DFT results

We ran HSE06@PBE on a two-dimensional structure of GaTe (gallium monotelluride) (2L, θ = 180°, Te atop Ga) and found that its theoretical band gap is 1.30 eV.

We ran PBE0 on Gd2LaYO6 (space group P3m1) (1 + 1 superlattice) and found that its largest spin moment on one atom is 6.845 μB.

We ran HSEsol on a two-dimensional structure of GaInSeTe (bilayer, parallel stacking, Te over In) (remark: doubtful) and found that its electron affinity is 4.45 eV.

We ran MACE-MPA-0 (machine-learned potential) on orthorhombic PdPtSi2 (space group Pmc21) and found that its bulk modulus is 166 GPa.

We ran GGA-PBEsol on trigonal ZnMgCd2S2Se2 (space group P3m1) (superlattice period 3 + 3) and found that its volume is 24.5 Å³ per atom.

When tetragonal Zn2Mg2SSe2Te (space group P-421m) (superlattice period 2 + 2) is calculated with MACE-MPA-0 (machine-learned potential), the formation energy is -0.92 eV per atom.

We ran PBE+D3(BJ) on rhombohedral Mo2TeSSe2 (space group R3m) (superlattice period 1 + 1) and found that its hole mass (harmonic mean over directions) is 0.983 m_e, its shear modulus (Hill average) is 40.61 GPa, its Young's modulus (Hill average) is 98.06 GPa, its elastic constant C11 is 184.0 GPa, its elastic constant C12 is 41.84 GPa and its elastic constant C13 is 17.96 GPa.

We ran PBE+D3(BJ) on a two-dimensional structure of Zn2PBr (2L, θ = 180°, Br atop P) (remark: doubtful) and found that its ionization potential is 4.28 eV.

We ran r²SCAN on trigonal ZrHfSO (space group P3m1) (superlattice period 1 + 1) and found that its formation energy is -2.06 eV per atom.

When orthorhombic NiC (nickel monocarbide) (space group Cmcm) is calculated with GGA-PBE (remark: doubtful: it includes the strain energy of another functional's geometry), the formation energy is 0.58 eV per atom.

When tetragonal AlCo2Ta (space group P4/mmm) is calculated with GGA-PBE, the volume is 12.9 Å³ per atom.

We ran rVV10 on a two-dimensional structure of Bi2Te2S (180°-twisted bilayer, Te-on-Te stacking) and found that its electron affinity is 4.64 eV.

We ran PBE+D2 on a two-dimensional structure of ZrCl (zirconium(I) chloride) (bilayer, parallel stacking, Cl over Zr) (remark: doubtful) and found that its density of states within about 0.2 eV of the Fermi level is 0.243 states/eV per atom.

When trigonal WMoSi2C4 (space group P3m1) (superlattice period 2 + 2) is calculated with GGA-PBEsol, the density is 6.915 g/cm³, the mean distance to the nearest neighbour is 1.927 Å, the lattice constant a is 3.089 Å, the lattice constant c is 22.31 Å, the mean distance from W to its 4 nearest neighbours is 2.048 Å and the mean distance from Mo to its 4 nearest neighbours is 2.040 Å.

We ran HSE06@PBE on a two-dimensional structure of MoTe2 (molybdenum(IV) telluride) (two stacked monolayers, same orientation, tellurium over hollow sites) (remark: doubtful) and found that its ionization potential is 4.90 eV.

When hexagonal V2Cs2I3Br3 (space group P-6m2) (superlattice period 1 + 1) is calculated with PET-OMat-S+D3(BJ) (machine-learned potential), the elastic Debye temperature is 120.7 K.

We ran r²SCAN on trigonal CoIrRu (space group P3m1) (remark: doubtful) and found that its net magnetic moment is 0.67 μB per atom.

We ran GGA-PBEsol on hexagonal gadolinium sesquioxide (space group P-3m1) and found that its mean electron effective mass is 3.08 electron masses.

We ran GLLB-SC on monoclinic SbAsS2I2 (space group P21/m) (superlattice period 4 + 4) (remark: doubtful) and found that its hole mass (harmonic mean over directions) is 0.668 m_e.

We ran PET-OMAD-S (machine-learned potential) on Y2Al2SiGe (space group Amm2) (1 + 1 superlattice) and found that its volume is 19.5 Å³ per atom.

When fluorite-type cobalt disilicide (space group Fm-3m) is calculated with DFT-LDA, the volume is 12.3 Å³ per atom. Experiment gives it a volume of 12.87 Å³/atom (diffraction).

When 4H-zinc monoselenide is calculated with GGA-PBEsol, the volume is 22.3 Å³ per atom. Experiment gives ZnSe (F-43m) a volume of 22.76 Å³/atom (diffraction).

When a sheet of SnSSe is calculated with optB86b-vdW, the formation energy is -0.37 eV per atom.

When trigonal PdCoFe (space group P3m1) is calculated with PET-OMat-S (machine-learned potential), the volume is 12.9 Å³ per atom.

When a two-dimensional structure of CoO2 (cobalt(IV) oxide) (180°-twisted bilayer, O-on-O stacking) is calculated with PBE+D3(BJ), the net magnetic moment is 0.33 μB per atom.

We ran DFT-LDA on a two-dimensional structure of MoS2 (moly disulfide) (2L, parallel orientation, S eclipsing S) and found that its electron affinity is 4.23 eV.

When tetragonal CoRhCrMn (space group P4/nmm) (superlattice period 1 + 1) is calculated with rSCAN, the density of states within about 0.4 eV of the Fermi level is 0.748 states/eV per atom, the spin polarisation near the Fermi level is 65.29 % and the largest spin moment on one atom is 3.614 μB.

We ran MACE-MPA-0 (machine-learned potential) on TiN (titanium(III) nitride) and found that its formation energy is -1.78 eV per atom. Experimentally, TiN (Fm-3m) has a formation enthalpy of -80 kcal/mol (298 K).

When orthorhombic SnGeSi4 (space group Pmma) (superlattice period 2 + 2) is calculated with GFN1-xTB (tight binding), the elastic Debye temperature is 352.3 K.

We ran GGA-PBEsol on trigonal ordered Al0.5Ga0.5N (space group P3m1) (superlattice period 3 + 3) and found that its mean electronic relative permittivity is 5.140, its long-wavelength refractive index (mean over directions) is 2.267 and its birefringence (extraordinary less ordinary index) is 0.036. Experimentally, Al0.5Ga0.5N (alloy, P63mc) has an electronic permittivity of 4.4 (film, in the basal plane, infrared ellipsometry).

We ran GGA-PBEsol on trigonal Ga2InAlSb4 (space group P3m1) (superlattice period 2 + 2) and found that its volume is 30.2 Å³ per atom.

When NbWSe4 (space group P-6m2) is calculated with PBE+D3(BJ), the formation energy is -0.70 eV per atom.